Computed values

When Pd3V (I4/mmm) is measured, the volume is 14.34 Å³/atom (diffraction). With DFT-r2SCAN, we obtain for D022 Pd3V a cell volume per atom of 14 Å³ per atom.

Calculations on Mg3GaSn4 [Pmmm] (-1% biaxial strain in the (001) plane) with DFT-r2SCAN yield a cell volume per atom of 23 Å³ per atom.

Calculations on Ti4Al2CN [P-31m] with DFT-PBEsol yield a cell volume per atom of 13 Å³ per atom.

Calculations on AgF6TlV [No. 216] (-3% biaxial strain parallel to (111)) with PET-OMat-S (machine-learned potential) yield a cell volume per atom of 18 Å³ per atom.

Experiment gives Sb2Te3 (R-3m) a volume of 31.24 Å³/atom (diffraction). Calculations on Sb2Te3 [No. 167] with DFT (LDA) yield a cell volume per atom of 34 Å³ per atom.

Calculations on Al2BiLaO6 [No. 123] with SevenNet-0 (machine-learned potential) yield a cell volume per atom of 11 Å³ per atom.

With SevenNet-0 (machine-learned potential), we obtain for In2Se [No. 194] a cell volume per atom of 28 Å³ per atom.

As measured, unstrained KNbO3 (P4mm) has a volume of 12.98 Å³/atom (diffraction). Calculations on KNbO3 [No. 221] (uniaxially strained by +0.5% along [001]) with DFT-HSE06 yield a cell volume per atom of 13 Å³ per atom.

Experimentally, O2Sn (P42/mnm) has a volume of 11.97 Å³/atom (diffraction). With MACE-MPA-0 (machine-learned potential), we obtain for alpha-PbO2-type O2Sn a cell volume per atom of 12 Å³ per atom.

Calculations on Ag3La4Rh [No. 25] (-0.75% biaxial strain parallel to (100)) with DFT-PBEsol yield a cell volume per atom of 26 Å³ per atom.

Calculations on FeNiPd2 [No. 10] (at a pressure of 12 GPa) with DFT-PBEsol yield a cell volume per atom of 12 Å³ per atom.

Calculations on C10H6Br2AgI4N2 [No. 2] with rVV10 yield a cell volume per atom of 18 Å³ per atom.

When Li3Sb (P63/mmc) is measured, the volume is 19.88 Å³/atom (diffraction). With optB88-vdW, we obtain for hexagonal Li3Sb a cell volume per atom of 20 Å³ per atom.

Calculations on Ni4PdPt2 [No. 12] with DFT-PBEsol yield a cell volume per atom of 12 Å³ per atom.

Calculations on Ag3Au3La2Sr [No. 189] with PET-OMat-S (machine-learned potential) yield a cell volume per atom of 25 Å³ per atom.

With DFT-PBEsol, we obtain for Y2Cr2C3 [C2/m] a cell volume per atom of 13 Å³ per atom.

With MACE-MPA-0 (machine-learned potential), we obtain for IrNi3Si5Ti3 [No. 160] a cell volume per atom of 15 Å³ per atom.

Calculations on YbPt5 [P6/mmm] (+0.8% uniaxial strain along [0001]) with MACE-MPA-0 (machine-learned potential) yield a cell volume per atom of 18 Å³ per atom.

With DFT-r2SCAN, we obtain for Cl6Hf2Li [No. 162] (at a pressure of 1.5 GPa) a cell volume per atom of 21 Å³ per atom.

Calculations on Ca2PtSn [No. 36] with DFT-r2SCAN yield a cell volume per atom of 25 Å³ per atom.

In the lab, O5Sb2 (C2/c) shows a volume of 11.37 Å³/atom (diffraction). With SevenNet-0 (machine-learned potential), we obtain for O5Sb2 [No. 15] a cell volume per atom of 12 Å³ per atom.

Calculations on Al12CoNi [No. 2] with DFT-PBEsol yield a cell volume per atom of 15 Å³ per atom.

Calculations on Cd6GeLa2Si [No. 38] with PET-OMat-S (machine-learned potential) yield a cell volume per atom of 24 Å³ per atom.

Calculations on LaMnOTe2 [No. 12] with DFT-PBEsol yield a cell volume per atom of 22 Å³ per atom.